DFT results

K4HClBr2 (P2/m) by PBEsol -> average volume per atom 31 Å³/atom
InAl2P3 (Imm2), at 1 GPa by r²SCAN+rVV10 -> theoretical smallest direct gap 1.892 eV
GaBiO4 (Cmmm), +2.25% shear, axes [100] and [001] by BEEF-vdW (remark: without LO-TO splitting) -> top zone-centre optical mode 638 1/cm
MgCdHg2Se4 (I-42m), uniaxial strain ε = +0.8% along [100] by evGW0@r²SCAN -> theoretical band gap 1.0 eV
Co4Ni (Immm) by r2SCAN -> unit-cell edge length a 2.469 Å, unit-cell parameter b 3.504 Å, lattice parameter c 12.39 Å, volumetric mass density 9.126 g cm⁻³, mean NN distance 2.467 Å, minimum first-shell distance around Ni 2.469 Å
HfTi2C3 (P-3m1) by r2SCAN -> D(E) averaged from about 0.4 eV below to about 0.4 eV above EF 0.126 states/eV per atom
Al2NP (Pmn21), biaxially strained by -1.5% in the (001) plane by rMS-RPBEl -> average volume per atom 15 Å³/atom
GdSbO4 (P2/c) by r2SCAN -> bulk modulus 132 GPa
paratellurite (tellurium dioxide) by r²SCAN+rVV10 -> average volume per atom 15 Å³/atom [measured: volume 14.66 Å³/atom (diffraction)]
B2NP (P3m1), +3% biaxial strain in the (10-10) plane by optB88-vdW -> strain-induced change in total energy 26.01 meV/atom, mean biaxial stress (tension positive) 14.46 GPa
Mg3NSb (Pm-3m), at 15 GPa by PBEsol on HSE06 bands with spin–orbit coupling -> directionally averaged electron mobility at 300 K 505.1 cm²/(V s), directionally averaged hole mobility at 300 K 428.0 cm²/(V s)
YRu2SiP (I4mm), on the lattice of YFe2SiP by r²SCAN+rVV10 -> D(E) averaged from about 0.2 eV below to about 0.2 eV above EF 0.367 states/eV per atom
Ru3Zn (Pmmm) by PBEsol -> lowest zone-centre optic mode frequency (negative when imaginary) 131.7 1/cm
CuAu-ordered GaAlAs2 (P-4m2), under 3 GPa by HSE06@PBE -> theoretical smallest direct gap 2.043 eV
Hf2CSn MAX phase, +2.25% shear, axes [1-100] and [0001] by PET-OMat-S (machine-learned potential) -> strain-induced change in total energy 2.652 meV/atom, τ_shear 2.140 GPa
Cd2STe (R-3m), under 2 GPa by rVV10 -> D(E) averaged from about 0.2 eV below to about 0.2 eV above EF 0.270 states/eV per atom, mean Fermi speed 4.991 10⁵ m/s
IrPtNi2Si2 (P4mm) by PBEsol -> lowest zone-centre optic mode frequency (negative when imaginary) 97.24 1/cm
LuSc3O6 (R3) by PBEsol -> bulk modulus 178 GPa
Ag5Al (P-62m) by PBEsol -> average volume per atom 16 Å³/atom
W4Nb3 (R-3m), keeping the Ta4Nb3 lattice by SCAN -> theoretical band gap 0.0 eV
Cd3Hg2S5 (I-4m2) by PET-OMat-S (machine-learned potential) (remark: without LO-TO splitting) -> top zone-centre optical mode 271 1/cm
Li2CN2 (R-3m) by HSE06 -> theoretical smallest direct gap 5.568 eV
B20 RhSn by BEEF-vdW -> average volume per atom 18 Å³/atom [measured: volume 16.90 Å³/atom (diffraction)]
PdIn2 (I4/mcm), biaxially strained by +0.8% in the (100) plane by PBEsol (remark: without LO-TO splitting) -> top zone-centre optical mode 201 1/cm
K2SF4Cl2 (I4/m) by r2SCAN -> average volume per atom 21 Å³/atom
Ba3Y (P-6m2) by vdW-DF3-opt1 -> formation energy per atom 0.2 eV/atom
CdHfN2 (R-3m), keeping the MgHfN2 lattice by GAM (remark: without LO-TO splitting) -> top zone-centre optical mode 666 1/cm
GaAl2BP4 (P3m1), biaxially strained by +0.5% in the (0001) plane by HSE06 -> theoretical smallest direct gap 1.526 eV
Sn2Cd3Se2Te3 (R3m) by r²SCAN+rVV10 -> average volume per atom 27 Å³/atom
AgAlSe2O8 (C2/m) by PBEsol -> lowest zone-centre optic mode frequency (negative when imaginary) 37.69 1/cm, mean electronic dielectric constant ε∞ 3.529, static refractive index n(0) averaged over directions 1.879
In2AlGaP2Sb2 (Cm), biaxially strained by -0.8% in the (010) plane by r2SCAN (remark: without LO-TO splitting) -> top zone-centre optical mode 366 1/cm
Ni3Sn (I4/mmm) by TM -> D(E) averaged from about 0.4 eV below to about 0.4 eV above EF 0.938 states/eV per atom